Calculated properties

DFT (r2SCAN) gives BaSr₁₅Sc₃₂O₆₄ (Fmm2, #42) a net spin moment of 0.00 Bohr magnetons per atom.

DFT (r2SCAN) gives Zr₄GaC₃ (P6₃/mmc, #194) a shear modulus of 125 GPa and an E of 301 GPa.

Experiment gives Bi2CuO4 (P4/ncc) a volume of 15.04 Å³/atom (diffraction). DFT (PBEsol) predicts that kusachiite (Bi₂CuO₄) has a volume of 14.8 Å³/atom.

DFT (r2SCAN) predicts that LiGaSe2 (I-42d) has an ε_elec from r2SCAN of 5.35.

DFT (r2SCAN) gives RhPd7 (Fm-3m) an average energy of a set of vacancies of 1.12 eV.

DFT (r2SCAN) gives the MnCo₃Ge₂ (112̄0) surface (P3̄m1, #164) a work function of 4.59 eV.

r2SCAN+rVV10 gives TiSn₂₃Ge₈Te₃₂ (Cm, #8) (remark: the magnetic order is undecided) a maximum on-site magnetic moment of 1.61 μB, a J_s of 0.01 T and an energetic preference for ferromagnetism over the lowest-lying alternative ordering of 0.0 meV per magnetic atom.

DFT (r2SCAN) predicts that Fe₃Ni₆Ga (Cmmm, #65) has a B_0 of 197 GPa.

DFT (r2SCAN) predicts that the (201) surface of Zr2AuBe2 (P4/mbm) has a surface formation energy of 2.09 J/m².

In the lab, ZnGeP2 (I-42d) shows a formation enthalpy of -96.7 kJ/mol. HSEsol gives chalcopyrite-type ZnGeP₂ a formation energy from the elements of -0.27 eV per atom.

DFT (r2SCAN) predicts that a neutral O vacancy in thortveitite-type In2Ge2O7 (C2/m) has a change in total cell magnetization due to one vacancy of 0.00 μB.

r2SCAN+rVV10 predicts that BaPd₄Bi₁₂ (Im3̄, #204) has a formation energy from the elements of -0.29 eV per atom.

DFT (r2SCAN) gives Cu₂SnTe₃ (Imm2, #44) a volume of 28.7 Å³/atom.

DFT (r2SCAN) gives Ti2NbSn (Cmcm) a ρ of 7.09 g/cm³, a formation energy with respect to competing phases of -51 meV atom⁻¹, a cohesive energy (E_coh) of 5.12 eV per atom and a DOS(E_F) of 0.87 per eV per atom.

r2SCAN+rVV10 gives C₅H₇ON₃S·3H₂O (P1̄, #2) a net spin moment of 0.00 Bohr magnetons per atom.

hybrid DFT (HSE06) predicts that Zn(C₂H₇ON₄)(PO₄) (P2₁/c, #14) has a computed electronic band gap of 6.19 eV.